DFT results

formula; symmetry; method; calculated band gap [eV]; expt.
NaMn2Cl6; C2/m; HSE06; 0.58; -
Ba₅Bi₂O₂; Ima2; G0W0 with spin-orbit coupling; 1.31; -
ZnHf4N3; P63/mmc; r2SCAN; 0.00; -
Ca₅Si₂O₈(SO₄); Pnma; HSE06; 6.20; -
Li2EuSiSe4; I-42m; HSE06; 2.49; -
Ba3Sn2; P43212; DD-r2SCANH with spin-orbit coupling; 0.77; -
SrZrO3; Cmcm; HSE06; 5.11; -
chalcopyrite CdSnP₂; -; HSE06; 1.14; band gap = 1.17 eV